HSEsol predicts that neutral Vac(Zr) (4-fold site) in Zr₃N₄ [I4₁/amd] (supercell of 28 atoms) has a calculated width of the largest electronic gap close to EF of 0.403 eV, a calculated electronic gap between occupied and empty levels of 0.000 eV, a total magnetic moment per cell of 3.999 Bohr magnetons and a largest atomic spin magnetic moment of 0.499 Bohr magnetons. In experiments on undoped Zr3N4 (phase not stated), the band gap is 2.2 eV (approximate value).

r2SCAN meta-GGA gives Se(N) in w-BN [P6₃mc] (1 out of 18) a calculated width of the largest electronic gap close to EF of 4.558 eV and a calculated electronic gap between occupied and empty levels of 0.000 eV. In experiments on undoped BN (hexagonal, P63/mmc), the band gap is 6.4 eV (approximate).

PBE+D3(BJ) gives In₃Ga₂AlP₆ [P3m1] a calculated width of the largest electronic gap close to EF of 0.725 eV and a calculated electronic gap between occupied and empty levels of 0.725 eV.

DFT (PBE) gives double perovskite Ba₂MgWO₆ [Fm3̄m] a calculated width of the largest electronic gap close to EF of 2.963 eV and a calculated electronic gap between occupied and empty levels of 2.963 eV.

WC gives Al(Ti) (site 2 of 2) in ordered Hf₀.₂₅Zr₀.₂₅Ti₀.₅O₂ [Imm2] (16.7% Al doping) a calculated width of the largest electronic gap close to EF of 2.361 eV and a calculated electronic gap between occupied and empty levels of 0.000 eV.

DFT (PBE) predicts that Ta(Te) in CsLiTeO₄ [I4̄] (1 out of 4) has a calculated width of the largest electronic gap close to EF of 2.675 eV and a calculated electronic gap between occupied and empty levels of 0.022 eV.

r2SCAN meta-GGA predicts that Sb(Ca) in Li₃CaMnN₃ [R3̄] (1 out of 4) has a calculated width of the largest electronic gap close to EF of 0.546 eV and a calculated electronic gap between occupied and empty levels of 0.000 eV. Experiment gives undoped Li3CaMnN3 (R-3) a band gap of 1.19 eV (powder, diffuse reflectance).

PBE+D3(BJ) predicts that O(N) (next to 3 Ge) in ordered Ge₁.₅Si₁.₅N₄ [P6̄] (6.25% O doping) has a calculated width of the largest electronic gap close to EF of 2.489 eV and a calculated electronic gap between occupied and empty levels of 0.000 eV.